Bi$_4$Sb$_2$SeTe$_8$, neutral selenium antisite on the antimony site (Se$_\text{Sb}$) in a sheet, supercell size: 30 atoms by HSE06 → computed largest energy gap near the Fermi level 0.485 eV, computed E$_{gap}$ (HOMO-LUMO) 0.000 eV
B5N2PAs2 (Cm), neutral N vacancy (site 1 of 2), 30-atom cell by MN15-L → computed largest energy gap near the Fermi level 0.323 eV, computed E$_{gap}$ (HOMO-LUMO) 0.101 eV
In7As5Sb2 (I-4m2) by HSE06 → computed largest energy gap near the Fermi level 0.205 eV, computed E$_{gap}$ (HOMO-LUMO) 0.205 eV
Rb$_2$MgZn$_2$Se$_4$ (C2/m), copper-for-magnesium substitution (Cu$_\text{Mg}$), 1-in-4 replacement by B3LYP → computed largest energy gap near the Fermi level 1.644 eV, computed E$_{gap}$ (HOMO-LUMO) 1.644 eV, total spin magnetic moment of the cell 1 μB, maximum atom-resolved spin moment 0.348 μB
fergusonite LaNbO$_4$ (C2/c), scandium-for-lanthanum substitution (Sc$_\text{La}$), 12.5% Sc doping by HISS+SOC → computed largest energy gap near the Fermi level 6.013 eV, computed E$_{gap}$ (HOMO-LUMO) 6.013 eV; vs experimental value: undoped LaNbO4 (monoclinic fergusonite, C2/c): band gap = 4.35 eV (powder, UV-vis diffuse reflectance)
HgZn$_2$Te$_3$ (Cc), arsenic-for-tellurium substitution (As$_\text{Te}$) (site 2 of 3), 16.7% As doping by HSE06 → computed largest energy gap near the Fermi level 1.308 eV, computed E$_{gap}$ (HOMO-LUMO) 0.000 eV
ordered Mg$_{0.5}$Zn$_{0.5}$O (P3m1), neutral oxygen vacancy (V$_\text{O}$) (site 4 of 6), supercell size: 36 atoms by PBEsol → computed largest energy gap near the Fermi level 0.949 eV, computed E$_{gap}$ (HOMO-LUMO) 0.949 eV; vs experimental value: Mg0.5Zn0.5O (alloy, P63mc): band gap = 4.5 eV (film)
B3 BeTe by rSCAN → computed largest energy gap near the Fermi level 2.336 eV, computed E$_{gap}$ (HOMO-LUMO) 2.336 eV; vs experimental value: band gap = 2.8 eV
In2Te5 (P1), Mn substituting for In (site 2 of 2), 1 in 8 by r²SCAN+D3(BJ) → computed largest energy gap near the Fermi level 0.536 eV, computed E$_{gap}$ (HOMO-LUMO) 0.214 eV
MgPb2SnSe4 (P-1) by HSE06 → computed largest energy gap near the Fermi level 0.734 eV, computed E$_{gap}$ (HOMO-LUMO) 0.734 eV
Mg$_2$HfSnO$_6$ (R3), lutetium-for-hafnium substitution (Lu$_\text{Hf}$), 1-in-4 replacement by HSE06 (remark: doubtful: the cell isn't fully relaxed) → computed largest energy gap near the Fermi level 5.205 eV, computed E$_{gap}$ (HOMO-LUMO) 0.000 eV, total spin magnetic moment of the cell 1 μB, maximum atom-resolved spin moment 0.146 μB
InGa$_7$Te$_3$Se$_5$ (P3m1) by r²SCAN+D3(BJ) → computed largest energy gap near the Fermi level 0.738 eV, computed E$_{gap}$ (HOMO-LUMO) 0.738 eV
Cs$_2$CaCd$_2$S$_4$ (C2/m), neutral cadmium vacancy (V$_\text{Cd}$), supercell size: 36 atoms by DD-PBE0 → computed largest energy gap near the Fermi level 2.335 eV, maximum atom-resolved spin moment 0.761 μB
Rb3AuI2 (I4/mmm), neutral Rb vacancy (next to 1 Au and 5 I), 30-atom cell by HSE06 → computed largest energy gap near the Fermi level 3.340 eV, total spin magnetic moment of the cell 1 μB, maximum atom-resolved spin moment 0.374 μB
ordered Si$_{3.5}$Ge$_{2.5}$C (C2), neutral carbon antisite on the germanium site (C$_\text{Ge}$) (site 3 of 3), supercell size: 56 atoms by RS-DDH → computed largest energy gap near the Fermi level 0.878 eV, computed E$_{gap}$ (HOMO-LUMO) 0.878 eV
Cd$_4$HgSSe$_4$ (Imm2), neutral selenium self-interstitial (Se$_\text{i}$), supercell size: 30 atoms by r²SCAN+rVV10 → computed largest energy gap near the Fermi level 0.710 eV, computed E$_{gap}$ (HOMO-LUMO) 0.710 eV
SrZrO$_3$ (C2/m), neutral zirconium self-interstitial (Zr$_\text{i}$), supercell size: 40 atoms by HSE06 (remark: doubtful: the moment doesn't fit the electron count, so bands are partly filled on this k-mesh) → computed largest energy gap near the Fermi level 3.065 eV, computed E$_{gap}$ (HOMO-LUMO) 0.000 eV, total spin magnetic moment of the cell 0.999 μB, maximum atom-resolved spin moment 0.548 μB
YGe$_2$TaO$_8$ (I$\bar{4}$m2), neutral oxygen vacancy (V$_\text{O}$) (site 1 of 2), supercell size: 36 atoms by r2SCAN → computed largest energy gap near the Fermi level 2.931 eV, computed E$_{gap}$ (HOMO-LUMO) 2.931 eV
Be2Cd2Zn3S7 (Cm) by evGW@r²SCAN → computed largest energy gap near the Fermi level 3.724 eV, computed E$_{gap}$ (HOMO-LUMO) 3.724 eV
In$_7$GaSe$_6$S$_2$ (Pm), neutral interstitial oxygen atom (O$_\text{i}$), supercell size: 32 atoms by r2SCAN → computed largest energy gap near the Fermi level 1.145 eV, computed E$_{gap}$ (HOMO-LUMO) 1.145 eV
RuSi$_4$P$_4$ (P1) by HISS → computed largest energy gap near the Fermi level 2.596 eV, computed E$_{gap}$ (HOMO-LUMO) 2.596 eV; vs experimental value: optical gap = 1.9 eV (at an unstated temperature, by diffuse reflectance)
MgCdGe$_2$P$_4$ (I$\bar{4}$), silver-for-cadmium substitution (Ag$_\text{Cd}$), 1-in-5 replacement by HISS (remark: doubtful: the moment doesn't fit the electron count, so bands are partly filled on this k-mesh) → computed largest energy gap near the Fermi level 1.546 eV, computed E$_{gap}$ (HOMO-LUMO) 0.000 eV, total spin magnetic moment of the cell 0.751 μB, maximum atom-resolved spin moment 0.114 μB
MgSiO$_3$ ilmenite, rhenium-for-magnesium substitution (Re$_\text{Mg}$), 1-in-14 replacement by AK13 → computed largest energy gap near the Fermi level 3.412 eV, computed E$_{gap}$ (HOMO-LUMO) 1.102 eV; vs experimental value: undoped MgSiO3 (enstatite, Pbca): band gap = 8.8 eV (300 K, normal-incidence specular reflectance)
In$_4$Ga$_2$Te$_3$Se$_3$ (P3m1) by HSE06+D3(BJ) → computed largest energy gap near the Fermi level 0.962 eV, computed E$_{gap}$ (HOMO-LUMO) 0.962 eV